compound	space group	system	method	remark	result	measured
aluminum oxide	P6₃/mmc, no. 194	-	DD-r2SCANH	-	calculated lowest direct bandgap 8.024 eV	Al2O3 (R-3c): band gap 8.8 eV
AuCu₂VSe₄	P4̄2m, no. 111	-	DFT (PBEsol)	-	directionally averaged hole effective mass (harmonic mean) 0.464 m0; VRH shear modulus G 20.72 GPa; Hill-averaged Young's modulus 52.90 GPa; C11 74.85 GPa; C12 19.75 GPa	-
In2GaAlP3Sb	Cm	+1% biaxial strain in the (001) plane	r2SCAN meta-GGA	-	V/N 25.3 Å^3/atom	-
MgZn₃S₂Te₂	Pm, no. 6	-	HISS+SOC	-	effective mass of electrons 0.19 m0	-
Rh₂Ni₄AlGe₅	I4/mmm, no. 139	-	r2SCAN meta-GGA	without LO-TO splitting	highest Γ-point phonon frequency 308 cm^-1	-
AlB3Sb2As2	Cm	-	r2SCAN meta-GGA	-	E_f 0.22 eV atom⁻¹	-
MnPt₂Ga	Fm3̄m, no. 225	-	HSE06 hybrid DFT	-	net magnetic moment μ 1.15 μB/atom	-
MgHfCu₂	P4/mmm, no. 123	-	HSE06 hybrid DFT	-	calculated Eg 0.00 eV	-